K5CuAs2 (P63/mmc): calculated and measured properties

Volume: calculated: r2SCAN+rVV10 32.58 Å³/atom | expt.: 29.38 Å³/atom (diffraction)